Computed values

crystal & symmetry & system & method & computed electronic band gap [eV] & expt. \\
\hline
SrPbSn2O6 & P4/nbm & - & evGW0@r2SCAN & 3.63 & - \\
MgTi2C & R3m & - & PBEsol+DMFT & 0.00 & - \\
W2CoNi2Si4 & P3m1 & - & MGGAC & 0.00 & - \\
Pd3Cu3Sn2 & Pmmm & - & DFT-PBEsol & 0.00 & - \\
Al7As4Sb3 & R3 & +0.8% [0001] uniaxial strain & LAK & 1.85 & Al7As4Sb3 (alloy, F-43m): band gap 1.64 eV (film, photocurrent spectrum) \\
C6H16O4P2 & P-1 & at 2 GPa & DFT (LDA) & 3.28 & - \\
C6I6 & P21/c & - & BEEF-vdW & 1.20 & - \\
LuB2C2 & P4/mbm & in the YB2C2 lattice & DFT (r2SCAN) & 0.00 & unstrained LuB2C2 (phase not stated): band gap 0 eV (a metal, no gap) \\
VPSe & Immm & under biaxial strain of +2.25% in the (001) plane, other dimensions fixed & DFT (r2SCAN) & 0.00 & - \\
NbVO5 & P4/nmm & -1% [001] uniaxial strain & GW (G0W0 from r2SCAN) & 3.19 & - \\
Ta3NbO10 & P1 & +1.5% [100] uniaxial strain & hybrid DFT (HSE06) & 4.48 & - \\
rock salt GaTe & Fm-3m & at 2 gigapascals & HISS & 0.00 & GaTe (C2/m) at ambient pressure: band gap 1.8 eV (0 K) \\